| Formula | Space group | System | Theory | Remark | Result | observed |
|---|---|---|---|---|---|---|
| SnSiO4 | C2221 | - | HSE06@PBE | - | theoretical band gap 4.84 eV | - |
| fergusonite YNbO4 | C2/c | - | DFT (PBEsol) | - | volume 12.1 Å³/atom | volume 12.22 Å³/atom (diffraction) |
| Ni₃PdSi₄ | Pm | Vac_Si× (site 2 of 4), 32-atom cell | DFT (PBEsol) | - | mean outward shift of the defect site's first shell of neighbours -0.021 Å; largest shift of a host atom 0.192 Å | - |
| GaAl7P8 | Pm | S substituting for P (site 4 of 6), 1 in 16 | DFT (r2SCAN) | - | lattice constant a 6.325 Å; lattice constant b 7.759 Å; lattice constant c 6.698 Å; mean distance from the doped site to its 4 nearest neighbours 2.432 Å; change in volume per atom 0.063 % | - |
| ordered GaTe₀.₅Se₀.₅ | P3m1 | - | PBE+D3(BJ) | - | lowest optical phonon at the zone centre (negative if imaginary) 20.93 cm⁻¹ | - |
| ordered Mg₀.₅Zn₀.₅O | P3m1 | - | DFT (PBEsol) | - | lattice constant a 3.267 Å; lattice constant c 5.129 Å | - |
| ordered PtGe₀.₅Si₀.₅ | Pmn2₁ | - | DFT (PBE) | doubtful: it includes the strain energy of another functional's geometry | formation energy -0.53 eV/atom | - |
| AlHf₄Zr₃ | P6̄m2 | - | DFT (PBEsol) | - | formation energy -0.09 eV/atom | - |
| C₂SiTa | P3m1 | (112̄0)-oriented surface, 4.8 Å film | DFT (r2SCAN) | - | work function 4.27 eV | - |
| Hf6C5 | C2/m | - | DFT (PBEsol) | - | density of states within about 0.4 eV of the Fermi level 0.228 states/eV per atom | - |
| CNTi₂ | R3̄m | (112̄0)-oriented surface, 8.9 Å film | DFT (LDA) | - | density of states within about 0.2 eV of the Fermi level 0.441 states/eV per atom | - |
| Zr2VN3 | P-3m1 | - | DFT (r2SCAN) | doubtful: it includes the strain energy of another functional's geometry | formation energy -1.67 eV/atom | - |
| α-dititanium trioxide | - | (0001)-oriented surface, 4.7 Å film | DFT (LDA) | - | density of states within about 0.2 eV of the Fermi level 0.654 states/eV per atom | - |
| MnCrGa2 | Fm-3m | - | DFT (LDA) | - | volume 12.4 Å³/atom | - |
| yttrium oxide iodide | - | F_O in a sheet, 1 in 8 | DFT (PBEsol) | - | work function 2.85 eV | - |
| Al₆GaLuO₁₂ | R3 | - | MACE-MPA-0 (machine-learned potential) | - | volume 9.4 Å³/atom | - |